Calculated properties

According to r2SCAN, a (110)-oriented In8Mo(PF6)7F6 surface [#2] has a surface energy per unit area of 0.07 J/m2. At the r2SCAN level, Pd5Au3 [#65] shows a volume per atom of 15.9 A^3/atom. According to r2SCAN, a (21-30)-oriented GdFeNi4 surface [#187] has a surface energy per unit area of 2.02 J/m2. According to DD-r²SCANH, HoTa3O9 [#11] (remark: 4f levels left out) has a calculated energy gap of 5.64 eV. At the r2SCAN level, Bi12In3WO28 [#1] shows a volume per atom of 14.9 A^3/atom. According to r²SCAN+rVV10, Mg2InSbN4 [#31] has a mass per unit volume of 5.13 g/cm^3, an E_hull (compound itself excluded from the hull) of -2 meV per atom and a cohesive energy per atom of 4.02 eV atom⁻¹. At the r2SCAN level, Sr2BiV3O11 [P-1] shows a magnetic moment of 0.00 μ_B/atom. According to r2SCAN, rutile osmium dioxide has an A({001})/A_total from the Wulff construction of 0.0 %. According to r2SCAN, a (001)-oriented TiTa2Mo surface [#71] has a surface energy per unit area of 2.62 J/m2. At the r²SCAN with the RPA's correction level, the neutral Cu vacancy (VCu) in stannite-type CuZn2InS4 shows a RPA-corrected E_f(V_Cu) of 1.33 eV. At the r2SCAN level, K2Ag2GeS4 [#70] shows a mass per unit volume of 3.66 g/cm^3, an E_hull (compound itself excluded from the hull) of -15 meV per atom and a cohesive energy per atom of 3.37 eV atom⁻¹. According to r²SCAN+rVV10, the (121) surface of CuHg2Te3 [Imm2] has a surface energy per unit area of 0.40 J/m2. According to r2SCAN, Ti2Ga3 [#83] has an elongation of the Wulff polyhedron of 1.19, a flatness of the Wulff polyhedron of 1, a mean specific surface energy of the Wulff polyhedron of 1.56 J/m2, a formation energy of a 5 nm nanoparticle of -0.312 eV atom⁻¹ and a sphericity of the Wulff shape of 0.92. At the r²SCAN+U level, a native O interstitial (O_i) in CaNiVO(PO4)2 [#62] shows a binding energy Eb of one inserted O atom of -1.20 eV, a change in cell volume induced by one extra oxygen atom of 2.7 Å^3, a change in total magnetization of the cell upon insertion of one O atom of 0.00 μB and an absolute value of the volume change upon addition of a single oxygen atom of 2.72 Å^3. At the HSE06 level, Cu3ScSe3 [#148] shows a calculated energy gap of 1.65 eV. According to r²SCAN+rVV10, ScTa3O9 [#11] has a formation enthalpy of -3.27 eV atom⁻¹. According to r2SCAN, Ho3Ga5O12 garnet has a volume per atom of 11.4 A^3/atom. In the lab, it shows a volume of 11.60 Å³/atom (300 K, diffraction). According to r2SCAN, Ca7W4O19 [C2/m] has a magnetic moment of 0.00 μ_B/atom. At the r2SCAN level, a (010)-oriented marcasite-type osmium ditelluride surface shows a surface energy per unit area of 1.15 J/m2. At the HSE06 level, Sm3TmO6 [#148] (remark: 4f levels left out) shows a calculated energy gap of 5.61 eV. According to r2SCAN, the neutral N vacancy (VN) in Sr3BiN [#194] (N-rich) has a defect formation energy of 2.88 eV. At the r²SCAN+D4 level, a (100)-oriented ordered Ta0.5Nb0.5S2 surface [#59] shows a surface energy per unit area of 0.15 J/m2. According to r2SCAN, ScZnGa2 [#123] has a mass per unit volume of 6.29 g/cm^3, an E_hull (compound itself excluded from the hull) of 0 meV per atom, a cohesive energy per atom of 3.30 eV atom⁻¹ and a D(EF) of 0.27 per eV per atom. According to r²SCAN+rVV10, the (100) surface of YPtSb [F-43m] (remark: may be polar) has a surface energy per unit area of 1.49 J/m2. At the r2SCAN level, magnesium aluminate (MgAl2O4) [#74] shows a G-modulus of 117 GPa and an E of 293 GPa. In the lab, MgAl2O4 (Fd-3m) shows a Young's modulus of 238 GPa (ceramic). In the lab, MgAl2O4 (spinel, Fd-3m) shows a shear modulus of 108 GPa (single crystal, 298 K, Hill average from single-crystal elastic constants). At the RPBE level, a (11-20)-oriented Zr2Fe3Si surface [#194] (slab: large) shows an O adsorption energy (RPBE) of -2.385 eV. At the r2SCAN level, interstitial Ar in monoclinic CoGe [C2/m] shows a binding energy Eb of one inserted Ar atom of -6.97 eV and a change in total magnetization of the cell upon insertion of one Ar atom of 0.00 μB. At the r²SCAN+U level, LiNiVO4 [Imma] shows a maximum atomic magnetic moment μ_max of 1.68 μB, a magnetization of 0.00 T and a magnetic energy difference ΔE = E_other − EFM (lowest-energy other order) of -3 meV per magnetic atom. At the RPBE level, a (210)-oriented ScRuP surface [#62] shows an adsorption energy of intact N2 (RPBE) of -0.48 eV. According to RPA on RPBE's orbitals, for r²SCAN's lowest face, CaPd2Al3 [P6/mmm] has a RPA surface energy of 1.33 J/m2. According to r2SCAN, ReGa2 [#70] has a magnetic moment of 0.16 μ_B/atom. At the HSEsol level, beta-cadmium diphosphide [#96] shows a formation enthalpy of -0.18 eV atom⁻¹.